{"compound": "Zr3Co5B2", "space_group": "P4/mbm", "method": "DFT-r2SCAN", "magnetisation [T]": 0.25, "spin polarisation at Fermi level [%]": 60}
{"compound": "GaBi", "space_group": "P4/nmm", "method": "r2SCAN+rVV10", "states at the Fermi level per eV per atom of its element (Ga 4s)": 0.064, "states at the Fermi level per eV per atom of its element (Ga 4p)": 0.16, "states at the Fermi level per eV per atom of its element (Bi 6s)": 0.031, "states at the Fermi level per eV per atom of its element (Bi 6p)": 0.35}
{"compound": "Ba11InSb9", "space_group": "Iba2", "method": "r2SCAN+rVV10", "distance to the next valence band [eV]": 0.16}
{"compound": "MgAg8", "space_group": "I4/mmm", "method": "DFT-r2SCAN", "shear modulus [GPa]": 29.1, "Young's modulus [GPa]": 79.4, "Poisson ratio": 0.36, "density [g/cm³]": 9.43, "hydrostatic bulk modulus [GPa]": 96.6, "universal anisotropy index": 1.6}
{"compound": "Ti5Te4", "space_group": "I4/m", "method": "DFT-r2SCAN", "field gradient Vzz (Te) [×10²¹ V/m²]": -6.34, "field gradient's asymmetry (Te)": 0.95}
{"compound": "MoP3O9", "space_group": "Cc", "method": "r2SCAN+U", "volume [Å³ per atom]": 13.1, "measured": "volume = 12.89 Å³/atom (diffraction)"}
{"compound": "C40 VSi2", "space_group": "P6422", "method": "DFT-r2SCAN", "unscreened plasma energy of free electrons [eV]": 2.82, "least unscreened plasma energy over polarisations [eV]": 2.38, "lowest plasmon [eV]": 21.25, "sunlight absorbed by an opaque piece [%]": 51, "daylight through a 10 nm film [%]": 21, "width of hyperbolic range [eV]": 0.00, "measured": "plasma energy = 2.75 eV (optical)"}
{"compound": "LiPtF6", "space_group": "R-3", "method": "DFT-r2SCAN", "unscreened plasma energy of free electrons [eV]": 0.78, "lowest plasmon [eV]": 0.84, "width of clear window above plasmon [eV]": 1.23, "sunlight absorbed by an opaque piece [%]": 86, "daylight through a 10 nm film [%]": 78, "width of hyperbolic range [eV]": 0.08}
{"compound": "Y4Ni3Si", "space_group": "Pmm2", "method": "DFT-r2SCAN", "shear modulus [GPa]": 25.1, "Young's modulus [GPa]": 68.2, "Poisson ratio": 0.36, "density [g/cm³]": 5.60, "hydrostatic bulk modulus [GPa]": 79.8, "universal anisotropy index": 0.58}
{"compound": "Ti6Si2B", "space_group": "P-62m", "method": "DFT-r2SCAN", "volume [Å³ per atom]": 14.6, "measured": "volume = 14.86 Å³/atom (diffraction)"}
{"compound": "Pa2Np2S7", "space_group": "Cm", "method": "DFT-r2SCAN", "magnetic moment [μB per atom]": 0.00}
{"compound": "MgSiAsP", "space_group": "I212121", "method": "GW (G0W0 from r2SCAN)", "calculated least direct gap [eV]": 2.24, "quasiparticle weight at valence top": 0.77, "quasiparticle weight at conduction bottom": 0.79, "calculated band gap with spin-orbit coupling [eV]": 2.22, "calculated least direct gap with spin-orbit coupling [eV]": 2.22}